First-principles data

Crystal & Symmetry & System & Theory & Result & measured \\
\hline
rhombohedral YBO3 & R-3c & - & hybrid DFT (HSE06) & net magnetization 0.00 μB per atom & - \\
cubic Laves phase Ni2Pr & - & - & DFT (r2SCAN) & electron velocity at the Fermi level 4.29 10⁵ m/s & - \\
rhombohedral WTi2B2C2 & R-3m & (10-17) face & DFT (r2SCAN) & work function φ 4.07 eV & - \\
orthorhombic Ti2Bi2O7 & P212121 & - & DD-r2SCANH with spin-orbit coupling & DD-r²SCANH Eg(min. direct) − Eg(fundamental) 0.00 eV & - \\
rhombohedral LiGeS2 & R-3m & - & a learned potential, harmonic, on a structure that the potential relaxed and DFT didn't & frequency of the softest zone-centre optic mode with a machine-learning interatomic potential (negative when imaginary) 128 cm-1; highest Γ-point phonon frequency without LO-TO splitting (machine-learning potential) 365 cm-1; lowest phonon frequency at cell-doubling wavevectors from a machine-learning potential (negative if imaginary) 61 cm-1; frequency of the most unstable phonon mode with a machine-learned interatomic potential (negative, or 0 if all modes are stable) -92 cm-1; highest phonon wavenumber calculated with a machine-learning force field 369 cm-1 & - \\
monoclinic IrScY2S6 & P21/c & - & DFT (r2SCAN) & modulus of elasticity in shear 45 GPa; E 116 GPa & - \\
monoclinic AlCrB2O6 & C2/m & (20-1) face & DFT (r2SCAN) & γ_surf 1.18 J/m² & - \\
monoclinic Nb3Ta5Ti8Al8O48 & Cm & - & DFT (r2SCAN) & modulus of elasticity in shear 115 GPa; E 293 GPa & - \\
orthorhombic AlNd3Se6 & Cmc21 & - & HSEsol & crystallographic density Dx 5.69 g/cc; energy relative to the most stable decomposition products 18 meV/atom & - \\
orthorhombic GaMg2 & Pnma & compare: elements & DFT (LDA) & LDA equilibrium volume 18.95 Å^3/atom; E_form calculated within the LDA -0.141 eV/atom & GaMg2 (P-62c): volume = 20.15 Å³/atom (diffraction), formation enthalpy = -35.1 kJ/mol, or -0.12126 eV/atom (referred to solid Mg and solid Ga) \\
LaVO3 & Pnma & double counting: following, bands: r2scan, kelvin: 600, wavelength: 633 & r2SCAN+DMFT at 600 K with a U on the anions & 633 nm optical reflectivity within DMFT 10 %; DMFT-calculated linear absorption coefficient for 633 nm light 2.3 per μm; DMFT absorption onset (α = 5 μm⁻¹) in the insulating state 3.1 eV; DMFT solar absorptance of an insulating film 200 nm thick 35 % & - \\
MgMnF4 & P2/c & - & Boltzmann equation in r2SCAN+U & relative contribution of phonon coherences to the lattice thermal conductivity at room temperature (BTE, r2SCAN+U) 8.53 %; average frequency-normalised phonon broadening at room temperature from r2SCAN+U Boltzmann transport calculations 2.15 % & - \\
CuBe4CoO6 & R-3m & - & Boltzmann equation in r2SCAN+U & relative contribution of phonon coherences to the lattice thermal conductivity at room temperature (BTE, r2SCAN+U) 0.18 %; κ_lat anisotropy ratio (max/min) at room temperature from BTE calculations using r2SCAN with a Hubbard U correction 4.48; lattice thermal conductivity along the least conductive direction at room temperature (BTE, r2SCAN+U) 37.36 W/(m·K); average frequency-normalised phonon broadening at room temperature from r2SCAN+U Boltzmann transport calculations 0.25 %; r2SCAN+U direction-averaged lattice thermal conductivity κL at room temperature 124.1 W/(m·K) & - \\
orthorhombic ZnSiAsP & I212121 & - & AMSET without the carriers' screening of phonons (r2SCAN's bands fitted to HSE06's, with spin-orbit coupling) & electron mobility at 900 K (AMSET) 85 cm²/(V s); AMSET power factor at 900 K and optimal electron doping 46.5 μW/(cm K²); n-type Seebeck coefficient S (10¹⁹ cm⁻³, 900 K, AMSET) -415 μV K⁻¹; zT_max (n-type, 900 K, assumed κ_lat) 1.81; AMSET electron mobility along the second-best axis at 900 K 80 cm²/(V s); 1/τ_POP (electrons, pure crystal, 900 K) 41.2 per ps & - \\
trigonal Hf2ScN3 & P-3m1 & - & DFT (r2SCAN) & modulus of elasticity in shear 183 GPa; E 443 GPa & - \\
rhombohedral V2CO & R-3m & - & DFT (r2SCAN) & bulk elastic modulus 246 GPa & - \\